Computed values

[r²SCAN+rVV10] C14H14N4O4 in P-1: atomic volume = 9.0 Å³/atom [experiment: volume = 9.93 Å³/atom (298 K, diffraction)]
[r²SCAN] YMg2P2 in P-3m1: atomic volume = 20.5 Å³/atom
[r²SCAN+U] BaCo(SeO4)2 in R-3: atomic volume = 13.8 Å³/atom
[r²SCAN+rVV10] Y8MgS4 in I4/m: atomic volume = 25.6 Å³/atom
[r²SCAN] CaDyCuSe3 in Cmcm: atomic volume = 23.2 Å³/atom
[r²SCAN] Mn2Co2NiRhGa2 in P-4m2: atomic volume = 12.3 Å³/atom
[r²SCAN] La2MgSi3 in Fmmm: atomic volume = 23.3 Å³/atom
[r²SCAN] Ti6C4P in Cmcm: atomic volume = 11.6 Å³/atom
[r²SCAN] NaPtO3 in R-3: atomic volume = 12.6 Å³/atom
[r²SCAN] Na3CeEr2S6 in C2/m: atomic volume = 23.0 Å³/atom
[r²SCAN+U] TlSrLaCuO5 in P4mm: atomic volume = 14.0 Å³/atom
[r²SCAN+rVV10] Am2Se2S in Cmcm: atomic volume = 25.6 Å³/atom